Computed values

formula, space group, method, remark, cell volume per atom [Å³/atom], expt.
TaNbSn4, "I422, no. 97", HSE06 hybrid DFT, -, 22, -
LuBiO4, "P2/c, no. 13", PET-MAD-S 1.6 (machine-learned potential), doubtful, 13, -
ScSH, "P-6m2, no. 187", HSE06 hybrid DFT, -, 12, -
BeO, F-43m, SevenNet-0 (machine-learned potential), -, 7, BeO (P63mc): volume 6.90 Å³/atom (diffraction)
Nb2Co3Ir3, "Fmmm, no. 69", r2SCAN meta-GGA, -, 13, -
LiIn2BiS2, I-4m2, DFT (PBEsol), -, 27, -
Mo5WAl8, "Amm2, no. 38", PET-MAD-S 1.6 (machine-learned potential), -, 15, -
V5Ru, "Cmmm, no. 65", PET-OMAD-S (machine-learned potential), -, 13, -
CrMoAg6S8, "Amm2, no. 38", DFT (PBEsol), -, 21, -
Rb2ScAgF6, R-3, HSE06 hybrid DFT, -, 18, -
Fe4Co3Pd, "I4/mmm, no. 139", r2SCAN meta-GGA, doubtful: it relaxed to a cell whose proportions differ from the given one's by over 8%, 12, -
Cd5S3Se2, Imm2, HSE06 hybrid DFT, -, 27, -
Tl3AgAl2F10, "Pmm2, no. 25", rev-vdW-DF2, -, 19, -
Hf3Si2, "P4/mbm, no. 127", r2SCAN meta-GGA, -, 18, -
Sc2Rh4ZnIn, "C2/m, no. 12", HSE06 hybrid DFT, -, 16, -
AuSn4Sb5, "Fmmm, no. 69", PET-OMat-S (machine-learned potential), -, 28, -
InGa3Al4N6P2, "Cm, no. 8", PET-OMAD-S (machine-learned potential), -, 13, -
BaSrCu6O8, "Immm, no. 71", r2SCAN meta-GGA, -, 14, -
Mg2BN2Br, "C2/c, no. 15", DFT-LDA, -, 15, -
Cu2Sn2As3Sb, C2, DFT (PBEsol), -, 25, -
Ti2TaMn, "P4/mmm, no. 123", DFT (PBEsol), -, 15, -
Ru4Ag2CuNi5, "Cm, no. 8", DFT (PBEsol), -, 13, -
ZrNb5Ir2, P-4m2, DFT (PBEsol), -, 17, -
IrCoAl2, P4/mmm, MACE-MPA-0 (machine-learned potential), -, 13, -